According to PBEsol, Be1 Cd1 P4 Sn2 in I4̄ has an incompressibility of 71 GPa.
At the PBEsol level, Ca1 In2 O6 Sn1 in R3 shows an incompressibility of 149 GPa.
Experiment gives B1 Ru1 (P-6m2) a bulk modulus of 261 GPa (powder). At the r2SCAN level, B1 Ru1 in P6₃/mmc shows an incompressibility of 320 GPa.
According to PBEsol, In1 Sc2 Zr1 in P4/mmm has an incompressibility of 77 GPa.
According to PET-MAD-S 1.6 (machine-learned potential), Ge2Sn3 in R3m has an incompressibility of 47 GPa.
At the PBEsol level, Cd1 Mg2 Pd9 in P3̄m1 shows an incompressibility of 157 GPa.
According to HISS+SOC, Hf1 Na2 O6 S1 in R3̄ has an incompressibility of 196 GPa.
According to HSE06, Ti3Cr2 in R-3m has an incompressibility of 169 GPa.
At the PET-OMAD-S (machine-learned potential) level, O2 Sc2 Se1 in P3̄m1 shows an incompressibility of 134 GPa.
At the HSE06 level, Ca2 La4 N1 O1 Sn2 in I4/mmm shows an incompressibility of 70 GPa.
At the rVV10 level, Bi4 Br3 Cl1 Se4 in Cm shows an incompressibility of 26 GPa.
According to PBEsol, Al1 Ni3 Zn2 in Cmmm has an incompressibility of 173 GPa.
At the PBEsol level, As1 P1 Sr2 Zn1 in Cmc2₁ shows an incompressibility of 50 GPa.
According to PET-MAD-S 1.6 (machine-learned potential), Mg1 Sc2 Zn1 in P4/mmm has an incompressibility of 61 GPa.
According to PBEsol, Cd3 Hg2 Mg1 Se6 in P3m1 has an incompressibility of 51 GPa.
According to MACE-MPA-0 (machine-learned potential), Cd3 Ru2 Ti6 Zn1 in I4mm (remark: doubtful: it relaxed to a cell whose proportions differ from the given one's by over 8%) has an incompressibility of 106 GPa.
According to PBEsol, ZrMo5Ge2 in P-4m2 has an incompressibility of 226 GPa.
According to HSE06, Co1 Mg1 Sb1 in F4̄3m has an incompressibility of 99 GPa.
At the PET-OMat-S (machine-learned potential) level, C1 Hf1 Sb1 Ti1 in P6₃mc shows an incompressibility of 137 GPa.
According to PET-OMAD-S (machine-learned potential), C2 Zr3 in R3̄c has an incompressibility of 163 GPa.
At the PBEsol level, Ag1 Ca1 Cd1 In1 in F4̄3m shows an incompressibility of 56 GPa.
At the SevenNet-l3i5 (machine-learned potential) level, ZrTi2N in Cmmm shows an incompressibility of 115 GPa.
According to PBEsol, PdAu2In in P4/mmm has an incompressibility of 156 GPa.
According to rVV10, S8 Ta2 V1 W1 in Pmm2 has an incompressibility of 54 GPa.